Calculated properties

r²SCAN+U predicts that orthorhombic manganese sulfate in Pmn2_1, no. 31 has an atomic volume of 11.6 A^3/atom. Experimentally, MnSO4 (Cmcm) has a volume of 12.09 Å³/atom (diffraction).

r²SCAN+rVV10 gives monoclinic Lu2PdSe4 (lutetium palladium selenide) in P2_1/c, no. 14 (spin polarization neglected) a ΔE_f of -1.51 eV/atom.

r²SCAN+rVV10 predicts that tetragonal K2HgO2 (potassium mercury oxide) in I4/mmm, no. 139 has a ΔE_f of -1.23 eV/atom.

r2SCAN meta-GGA gives monoclinic Ca4Bi2O7 (calcium bismuth oxide) in P2, no. 3 a calculated direct band gap of 2.93 eV.

r2SCAN meta-GGA predicts that orthorhombic CsErO(OH)2 in Cmc2_1, no. 36 has an atomic volume of 14.6 A^3/atom.

r2SCAN meta-GGA gives BiFeO3 in P4mm a largest site-resolved magnetic moment of 3.60 μ_B, a saturation magnetic polarisation J_s of 0.00 T and an E(lowest non-FM order) − E(FM) of -190 meV per magnetic atom. Experiment gives BiFeO3 (rhombohedral R3c) a saturation magnetisation of 0.0149 T (film, 298 K, weak ferromagnetism, maximum field 30 kOe, substrate contribution subtracted, magnetic hysteresis loop). Experiment gives BiFeO3 (rhombohedrally distorted perovskite, R3c) an ordered moment of 4.11 μB (single crystal, for Fe).

r²SCAN+rVV10 gives Zn5(ClO4)(NO3)9 in P1 a ΔE_f of -0.57 eV/atom.

r²SCAN+rVV10 predicts that trigonal La2HfC2 (lanthanum hafnium carbide) in P-3m1, no. 164 has a theoretical density of 7.73 g/cm³, a ΔE vs. competing phases of 112 meV atom⁻¹, an energy of cohesion of 6.58 eV/atom and a N(E_F) of 0.45 per eV per atom.

r2SCAN meta-GGA predicts that hexagonal Zr2SnN (zirconium tin nitride) in P6_3/mmc, no. 194 has a ΔE_f of -1.22 eV/atom.

HSE06 hybrid DFT gives Pb2ZnF6 in C2/c an atomic volume of 14.7 A^3/atom.

r²SCAN+rVV10 gives tetragonal Y3BiO4Br4 in P4mm, no. 99 a shear elastic modulus of 29 GPa and a Young's modulus (Y) of 71 GPa.

r2SCAN meta-GGA gives orthorhombic LiTlHfSe3 (lithium thallium hafnium selenide) in Cmcm, no. 63 a net magnetization of 0.00 μB/atom.

DFT (PBE) predicts that tetragonal BaAu2Se2 (barium gold selenide) in I4_1/amd, no. 141 has a calculated E_gap of 1.52 eV.

r2SCAN meta-GGA gives Ca2AcP2 in I4/mmm a theoretical density of 4.40 g/cm³, a ΔE vs. competing phases of 50 meV atom⁻¹, an energy of cohesion of 4.22 eV/atom and a N(E_F) of 0.22 per eV per atom.

vdW-DF3-opt2 predicts that rhombohedral lanthanum oxybromide in R-3m, no. 166 has an atomic volume of 24.0 A^3/atom. Measurements on LaOBr (P4/nmm) find a volume of 21.31 Å³/atom (diffraction).

r2SCAN meta-GGA predicts that tetragonal Si3O4F4 in I4/mcm, no. 140 has a theoretical density of 2.09 g/cm³, a ΔE vs. competing phases of 17 meV atom⁻¹ and an energy of cohesion of 5.80 eV/atom.

r2SCAN meta-GGA predicts that tetragonal Ba2Nb5O8 (barium niobium oxide) in P4/mmm, no. 123 has a theoretical density of 6.82 g/cm³, a ΔE vs. competing phases of 95 meV atom⁻¹, an energy of cohesion of 6.53 eV/atom and a N(E_F) of 0.27 per eV per atom.

r2SCAN meta-GGA predicts that hexagonal Sc2CI in P6_3/mmc, no. 194 has a shear elastic modulus of 60 GPa and a Young's modulus (Y) of 145 GPa.

HSE06 hybrid DFT gives As2S in C2/c a calculated direct band gap of 1.78 eV.

r2SCAN meta-GGA predicts that orthorhombic Ag3SbS4 in Pmn2_1, no. 31 has a calculated direct band gap of 0.52 eV.

r2SCAN meta-GGA predicts that SrRhSi in P213 has a net magnetization of 0.00 μB/atom.

r2SCAN meta-GGA predicts that monoclinic Na2Zn2O3 (sodium zinc oxide) in P2_1/c, no. 14 has a ΔE_f of -1.58 eV/atom.

DFT (PBE) gives LiB6S3 in C2/m a calculated E_gap of 1.33 eV.

r2SCAN meta-GGA predicts that Na2MgSnS4 in P2/m has a net magnetization of 0.00 μB/atom.